| Formula | Symmetry | System | Functional | Calculated direct band gap [eV] | experimental value |
|---|---|---|---|---|---|
| rhombohedral ClCsO3 | No. 160 | lattice fixed to that of CsO3Br | HSE | 7.341 | - |
| tetragonal FLuSe | No. 129 | - | SCAN0 | 2.934 | - |
| orthorhombic GeSi5 | No. 36 | - | HSE | 1.096 | - |
| rhombohedral H6IrLa | No. 166 | under biaxial strain of +2.4% in the (11-20) plane | r²SCAN | 3.207 | - |
| rhombohedral AsB5PSb3 | No. 160 | - | B3LYP | 2.316 | - |
| Fr5HCl4 | I4/m | - | HSE | 4.090 | - |
| CaPtO3 | Cmcm | - | HSE | 3.211 | - |
| triclinic ordered ZrTa0.5Nb2.5S6 | No. 1 | - | vdW-DF-C09 | 0.439 | - |
| tetragonal CsFr2H3 | No. 139 | - | DD-r2SCANH | 4.211 | - |
| trigonal ordered Mg0.25Hg0.125Zn0.625Se | No. 156 | +3% [11-20] uniaxial strain | GLLB-SC | 1.317 | - |
| 27R-silicon carbide | No. 160 | +1% [0001] uniaxial strain | DD-r2SCANH | 4.562 | unstrained SiC (3C, F-43m): smallest direct gap = 6.0 eV (298 K) |
| cubic strontium telluride (SrTe) | No. 216 | - | GW (G0W0 from r2SCAN) | 4.431 | SrTe (Fm-3m): smallest direct gap = 3.6 eV (optical spectroscopy) |